Q: What does r²SCAN+rVV10 give for Zn2Mg3Sr4(110) surface (C2/m, No. 12) (8.5 Å slab)?
A: The work function is 2.65 eV.

Q: What does PET-OMAD-S (machine-learned potential) give for the neutral Pt_Pd defect (site 2 of 2) in Pd3Pt2Ba8 (C2/m, No. 12) (26-atom cell, chemical potentials of the pure elements)?
A: The ΔEf is -0.53 eV.

Q: What does HSE06 hybrid DFT give for Al2Rh3W(101) surface (P4/mmm, No. 123) (11.0 Å slab) (remark: doubtful: it includes the strain energy of another functional's geometry)?
A: The surface energy per unit area is 2.66 J/m2.

Q: What does r2SCAN meta-GGA give for the (11-20) surface of Cd3Zn2SeTe4 (R3m) (4.4 Å film)?
A: The EA is 3.25 eV.

Task: estimate the r²SCAN+rVV10 result for the neutral Vac_Cu defect in Al4Cu2Co (R-3m, No. 166) (28-atom simulation cell).
Answer: DOS within ~0.4 eV of EF 0.409 states/eV per atom, spin polarisation near the Fermi level -23.55 %, total spin moment ms of the cell 3.959 Bohr magnetons and max. atomic spin moment ms 1.131 Bohr magnetons

Task: estimate the DFT-LDA result for the (010) surface of Bi2InS4Cl (C2/m) (9.7 Å film).
Answer: E_vac − E_VBM 5.78 eV

Q: What does PET-OMat-S (machine-learned potential) give for the (10-10) surface of Y2Fe3Si (P63/mmc) (8.8 Å film)?
A: The surface energy per unit area is 1.21 J/m2.

Task: estimate the HSE06+D3(BJ) result for Ga4In2Te5Se (Cm, No. 8).
Answer: electron band mass 0.20 mₑ

Task: estimate the r2SCAN meta-GGA result for GaSrBa2(110) surface (P4/mmm, No. 123) (14.5 Å slab).
Answer: DOS within ~0.2 eV of EF 0.859 states/eV per atom

Task: estimate the HSE06 hybrid DFT result for the W_Ga defect in corundum-type gallium sesquioxide (1/16 substitution).
Answer: theoretical largest eigenvalue gap in the neighborhood of the Fermi level 3.633 eV, theoretical energy separation between the highest filled and lowest empty states 0.788 eV, total spin moment ms of the cell 3 Bohr magnetons and max. atomic spin moment ms 2.319 Bohr magnetons
Measurements on undoped Ga2O3 (α, corundum, R-3c) find a band gap of 5.1 eV.

Task: estimate the r²SCAN+SOC result for the (010) surface of NbSn (Cmcm) (10.2 Å film).
Answer: work function 4.57 eV

Q: What does DD-r²SCANH give for the neutral Vac_Ga defect (site 2 of 2) in Al2Ga3Sc3N8 (Cmm2, No. 35) (32-atom simulation cell)?
A: The theoretical energy separation between the highest filled and lowest empty states is 1.357 eV, the total spin moment ms of the cell is 3 Bohr magnetons and the max. atomic spin moment ms is 0.716 Bohr magnetons.

Q: What does DFT (PBEsol) give for the P_S defect (next to 2 Hg and 4 Mg) in HgMg3S4 (Cmmm, No. 65) (1/16 substitution)?
A: The substitutional energy is 2.22 eV.

Task: estimate the DFT (PBEsol) result for HfZrO4 (hafnium zirconate) (I41/a, No. 88) (remark: doubtful: two programs disagree under PBEsol).
Answer: theoretical energy gap 4.23 eV

Q: What does HSE03 give for the (010) surface of GeSi5 (P21/m) (7.7 Å film, hydrogen-capped)?
A: The E_vac − E_VBM is 5.01 eV.

Task: estimate the r2SCAN meta-GGA result for Zn2Al7 (P-31m).
Answer: mean atomic volume 15.7 A^3/atom

Q: What does HSE06 hybrid DFT give for the Co_Al defect in 2H-copper aluminum dioxide (P63/mmc, No. 194) (1/8 substitution)?
A: The theoretical largest eigenvalue gap in the neighborhood of the Fermi level is 2.753 eV and the theoretical energy separation between the highest filled and lowest empty states is 2.753 eV.

Q: What does PET-OMat-S (machine-learned potential) give for Pd4NiIr (Amm2, No. 38)?
A: The bulk elastic modulus is 189 GPa.

Q: What does DFT (PBEsol) give for a (110)-oriented slab of Fr2Se (thickness ≈ 15 Å, K substituted for the outermost Fr)?
A: The theoretical lowest direct band-gap energy E_dir is 1.320 eV.

Task: estimate the vdW-DF2 result for a neutral Se-on-S antisite (site 1 of 4) in WMo3S4Se2Te2 (P3m1) (36-atom cell, from the pure elements) (remark: doubtful: it includes the strain energy of another functional's geometry).
Answer: ΔEf 0.78 eV

Task: estimate the DFT (PBEsol) result for the Ge_Al defect (next to 10 Al and 2 Ni) in NiAl3 (nickel trialuminide) (Pmmm, No. 47) (1/24 substitution).
Answer: substitutional energy 0.27 eV

Task: estimate the HSE12s result for GaZnNO(010) surface (Pmc21, No. 26) (5.6 Å slab).
Answer: E_vac − E_VBM 6.62 eV

Task: estimate the HISS result for In5As2Sb3(100) surface (Imm2, No. 44) (9.0 Å slab) (remark: doubtful: it includes the strain energy of another functional's geometry).
Answer: surface energy per unit area 0.50 J/m2

Task: estimate the HSE06+D3 result for SiSbTe3 (R-3, No. 148).
Answer: theoretical lowest direct band-gap energy E_dir 1.019 eV
Experiment gives SiSbTe3 (R-3) a band gap of 0.6 eV (powder, optical absorption edge).